Computed values

W$_4$CuAl$_5$ [P4/mmm] by PET-OMat-S (machine-learned potential) → shear modulus (VRH average) 41.84 GPa, E$_{Hill}$ 114.9 GPa, elastic constant C$_{11}$ 174.3 GPa, elastic constant C$_{12}$ 164.6 GPa, elastic constant C$_{13}$ 103.7 GPa, elastic constant C$_{33}$ 276.2 GPa
KBrF$_2$ [P6$_3$/mmc] by r2SCAN+D3(BJ) → V/N 23 Å³/atom
LaMnBiO$_6$ [P312] by DFT (PBEsol) (remark: not the ground state) → incompressibility 136 GPa
CdHg3Te4 [R3m] by MS-PBEl → theoretical bandgap 0.0 eV
Ti2IrAg [P4/mmm] by MACE-MPA-0 (machine-learned potential) → V/N 16 Å³/atom
Cd3Be4S6Se [R3m] by DFT (PBEsol) → static dielectric constant 9
MnIrO3 [R-3] by r2SCAN meta-GGA (remark: not the ground state) → net magnetic moment μ 0.0 Bohr magnetons per atom
bismuth niobate [Cm] by DFT (PBEsol) → V/N 15 Å³/atom [expt.: BiNbO4 (P-1): volume = 13.55 Å³/atom (diffraction)]
Ga$_2$SbS$_4$ [I4/m], +0.8% biaxial strain parallel to (001) by DFT (PBEsol) (remark: without LO-TO splitting) → ω$_{max}$(Γ) 384 cm^-1
W2SiC [Imm2] by PET-MAD-S 1.6 (machine-learned potential) → V/N 13 Å³/atom
Hg$_2$Cd$_3$S$_3$Te$_2$ [R3m] by r2SCAN meta-GGA (remark: without LO-TO splitting) → ω$_{max}$(Γ) 284 cm^-1
IrRu$_3$ [Imm2] by RPA@r2SCAN → formation energy 0.0 eV atom⁻¹
BiMoN$_3$ [Cmcm] by r2SCAN meta-GGA → V/N 15 Å³/atom
α-vanadia [Pmmn], [010], [100] shear strain component = +1.5% by DFT (PBEsol) (remark: without LO-TO splitting) → ω$_{max}$(Γ) 1032 cm^-1 [expt.: unstrained V2O5 (Pmmn): highest zone-centre phonon = 992 cm⁻¹ (Raman spectroscopy)]
Al2GaInP3Sb [Cm, monoclinic] by r2SCAN meta-GGA → theoretical bandgap 1.1 eV
VCu [P4/mmm], on the lattice of VPt by r2SCAN meta-GGA (remark: without LO-TO splitting) → ω$_{max}$(Γ) 216 cm^-1